Simulation summary

Formula, Symmetry, System, Functional, Cell volume per atom [Å3/atom], measured
Rb3Ag3Sb2, R-3m, -, r2SCAN, 34, -
chalcopyrite lithium selenoindate, -, -, r2SCAN+rVV10, 26, -
Pd3BrCl5, "Cm, #8", -, r2SCAN+rVV10, 23, -
Re3CaNaO12, "P6_3/m, #176", -, HSE06, 17, -
MoAlCl6, "R-3, #148", -, r2SCAN+U+rVV10, 23, -
VP2O7, P-1, -, PBE, 13, "volume 13.61 Å³/atom (293 K, diffraction)"
Sn2AgSbSe4, "R-3m, #166", -, HSEsol, 25, -
CuRuLaP2, "P4/nmm, #129", no spin, r2SCAN, 17, -